Task: estimate the PBE result for monoclinic Sn$_{2}$Si$_{3}$Ge$_{3}$ [Pm, #6] (1/1 superlattice).
Answer: mean distance from Ge to its 4 nearest neighbours 2.536 Å and mean distance from Si to its 4 nearest neighbours 2.483 Å

Measurements on NbC (Fm-3m) find a volume of 11.16 Å³/atom (diffraction).
Q: What does r2SCAN give for hexagonal NbC [P$\bar{6}$m2, #187]?
A: The volume is 12 Å³/atom.

Q: What does r²SCAN+D3(BJ) give for monoclinic Mg$_{3}$In$_{3}$Ge$_{2}$ [Pm, #6]?
A: The density of states within about 0.4 eV of the Fermi level is 0.342 states/eV per atom.

Task: estimate the PW91 result for hexagonal LiNbNCl [P$\bar{6}$m2, #187] (remark: doubtful).
Answer: density of states within about 0.4 eV of the Fermi level 0.423 states/eV per atom

Task: estimate the BLYP result for tetragonal Cu$_{6}$PdRhN$_{2}$ [P4/mmm, #123] (1/1 superlattice).
Answer: volume 12 Å³/atom

Q: What does SevenNet-l3i5 (machine-learned potential) give for Hf3Zr3O2 [P312] (2 + 2 superlattice)?
A: The volume is 18 Å³/atom.

Q: What does MACE-MPA-0+D3(BJ) (machine-learned potential) give for monoclinic MgZnCd$_{2}$Se$_{4}$ [Pm, #6] (1/1 superlattice)?
A: The formation energy is -0.8 eV/atom.

Q: What does vdW-DF2 give for orthorhombic CoPtPdNi [Pmmm, #47] (remark: doubtful: it includes the strain energy of another functional's geometry)?
A: The formation energy is 0.2 eV/atom.

Task: estimate the PBEsol result for orthorhombic CoPdNi$_{2}$Ge$_{2}$Si$_{2}$ [Pmm2, #25] (2/2 superlattice).
Answer: volume 13 Å³/atom

Q: What does HSE06@PBE give for Ga2AlInO6 [Pm] (2 + 2 superlattice)?
A: The calculated band gap is 3.6 eV.

Task: estimate the PBE+D3(BJ) result for a free-standing 2D crystal of Pt$_{2}$SeTe (bilayer, 180° twist, Se on top of Pt) (remark: doubtful).
Answer: work function 4.6 eV

Q: What does r²SCAN+rVV10 give for a free-standing 2D crystal of BiSbSTe$_{2}$ (remark: doubtful)?
A: The electron affinity is 4.2 eV.

Q: What does SCAN give for SnPbSi2CGe3 [Pmm2] (1 + 1 superlattice)?
A: The calculated band gap is 0.0 eV.

Task: estimate the PET-OMat-S+D3(BJ) (machine-learned potential) result for triclinic In$_{2}$MgZnSi$_{2}$N$_{6}$ [P1, #1] (2/2 superlattice).
Answer: volume 12 Å³/atom

Task: estimate the PBEsol result for monoclinic Hf$_{2}$ZrCBN [Pc, #7] (2/2 superlattice).
Answer: density 10.71 g/cm³, mean distance to the nearest neighbour 2.280 Å, lattice constant a 8.022 Å, lattice constant b 6.602 Å, lattice constant c 5.682 Å and β of the conventional cell 90.21 °

Task: estimate the PBE+D3(BJ) result for a sheet of WSSe (two layers, parallel, Se over S) (remark: doubtful).
Answer: ionization potential 5.8 eV

Q: What does LDA+U give for orthorhombic HfVO$_{4}$ [Cmmm, #65] (1/1 superlattice)?
A: The largest spin moment on one atom is 1.030 μB.

Task: estimate the PBEsol result for wurtzite GaSb [P63mc].
Answer: volume 29 Å³/atom

Q: What does EAM (force field) give for Mo4NiPtAg2 [Pmm2] (1 + 1 superlattice)?
A: The shear modulus (Hill average) is 18.77 GPa and the Young's modulus (Hill average) is 53.77 GPa.

Q: What does r2SCAN give for monoclinic IrPtCo$_{2}$Si$_{4}$ [Pm, #6] (1/1 superlattice) (remark: doubtful: it includes the strain energy of another functional's geometry)?
A: The formation energy is -0.6 eV/atom.

Q: What does PBEsol give for trigonal BaSrPt$_{2}$AsP [P3m1, #156] (1/1 superlattice)?
A: The formation energy is -1.0 eV/atom.

Q: What does HSE06@PBE give for trigonal CdZnTe$_{2}$ [P3m1, #156]?
A: The calculated band gap is 1.6 eV.

Task: estimate the HSE06 result for a sheet of WSTe (two layers, parallel, S over W) (remark: doubtful).
Answer: ionization potential 3.5 eV

When MoB2 (R-3m) is measured, the bulk modulus is 296 GPa (powder, synchrotron XRD in diamond anvil cell).
Q: What does PET-MAD-S 1.6 (machine-learned potential) give for MoB2 [P63/mmc]?
A: The bulk modulus is 249 GPa.

Task: estimate the r²SCAN+D3(BJ) result for a free-standing 2D crystal of GeSSe (double layer, interlayer rotation 180°, Se–Se eclipsed across the interface) (remark: doubtful).
Answer: ionization potential 6.3 eV

Task: estimate the PET-OMAD-S (machine-learned potential) result for TiPtGe2 [Pmn21].
Answer: formation energy -0.5 eV/atom

Task: estimate the PET-MAD-S 1.6 (machine-learned potential) result for trigonal ZnCdHg$_{4}$S$_{2}$Te$_{4}$ [P3m1, #156] (1/1 superlattice).
Answer: elastic constant C44 13.07 GPa

Q: What does PBE+D3(BJ) give for a free-standing 2D crystal of NiClBr?
A: The lattice constant a is 3.550 Å, the mean distance to the nearest neighbour is 2.447 Å and the height between the outermost atoms is 2.732 Å.

Task: estimate the LDA result for a sheet of GaSe (two layers, turned 180°, Se over Ga).
Answer: ionization potential 5.7 eV

Q: What does LDA give for orthorhombic MoWGe$_{2}$Si$_{2}$ [Aem2, #39] (2/2 superlattice)?
A: The density of states within about 0.4 eV of the Fermi level is 0.182 states/eV per atom.

Task: estimate the PBEsol result for orthorhombic SnHfO$_{4}$ [Cmmm, #65] (remark: doubtful: it includes the strain energy of another functional's geometry).
Answer: formation energy -2.6 eV/atom

Q: What does LDA give for trigonal Cd$_{2}$MgZnS$_{2}$Se$_{2}$ [P3m1, #156] (1/1 superlattice)?
A: The electron effective mass is 0.12 m_e.